Calculated properties

Al4C2Si, slab cut parallel to the (11-20) plane, ~7 Å thick, indexed on the ordered crystal's axes, outermost Si replaced by Sn | DFT (PBEsol) | ionization energy: 4.1 eV
marcasite-type iron diselenide in Pnnm | HSEsol | calculated VBM–CBM gap: 1.6 eV; vs measured: band gap = 0.9 eV
Mg2ZrO4 in Imma, neutral vacant O site (VO) (next to 2 Mg and 2 Zr), calculated in a cell of 28 atoms | DFT (PBEsol) | average outward movement of the atoms coordinating the defect site: -0.014 Å | largest displacement of a host atom: 0.124 Å
Cu6GaSn in P-6m2 | r2SCAN meta-GGA | mean atomic volume: 13 Å3/atom
KHg2, slab cut parallel to the (110) plane, about 9 Å thick, with gold in place of the outermost mercury | WC | vacuum work function: 3.0 eV
TaNbN2 in Pmm2 | PET-OMAD-S (machine-learned potential) | E_f: -1.4 eV/atom
GeSb2Se2Te2 in R-3m, (10-11) surface, 3.5 Å slab | DFT (PBEsol) | γ_surf: 0.4 J/m²
CoCu2 in C2/m | MEAM (force field) (remark: without LO-TO splitting) | maximum zone-center phonon frequency (no LO-TO splitting): 234 1/cm
Al4TeSe2S in P3m1, Ge substituting for Al (site 4 of 4), under +0.75% of biaxial strain in the (0001) plane (on the ordered crystal's own axes), 1 in 16 | MACE-MPA-0+D3(BJ) (machine-learned potential) | energy of substitution: 1.0 eV
Ga2Al2GeO8 in C2/m, (001) surface, 15.2 Å film | DFT (PBEsol) | CBM depth below vacuum: 5.3 eV
rutile TiO2 in P42/mnm | HSE03 | calculated largest gap near E_F: 3.026 eV | calculated E_LUMO − E_HOMO: 3.026 eV; vs measured: band gap = 3.05 eV (rutile, 298 K)
Li3Ag in Fm-3m, neutral H interstitial defect (H_i), calculated in a cell of 32 atoms | r2SCAN+D3(BJ) | density of states N(E) averaged over approximately E_F ± 0.4 eV: 0.318 states/eV per atom
TiB in Pnma | DFT (PBE) (remark: doubtful: it includes the strain energy of another functional's geometry) | E_f: -0.8 eV/atom; vs measured: formation enthalpy = -160.25 kJ/mol (298 K)
zinc-blende SiGe in F-43m, B substituting for Si, 1 in 16 | DFT (PBEsol) (remark: doubtful) | energy of substitution: 0.8 eV
ordered Ta0.5Nb0.5Al3 in C2/m, neutral antisite Ta on the Al sublattice (TaAl) (next to 8 Al, 1 Nb and 3 Ta), calculated in a cell of 24 atoms | DFT (PBE) | average outward movement of the atoms coordinating the defect site: -0.002 Å | largest displacement of a host atom: 0.052 Å
ordered Cd0.5Zn0.5S0.5Se0.5 in P3m1, Ga incorporated on the Zn sublattice (GaZn), site fraction 1/9 | PBE+D3(BJ) | calculated largest gap near E_F: 0.306 eV | calculated E_LUMO − E_HOMO: 0.000 eV; vs measured: Cd0.5Zn0.5S0.5Se0.5 (wurtzite, P63mc): band gap = 2.43 eV (film, 300 K, optical transmission)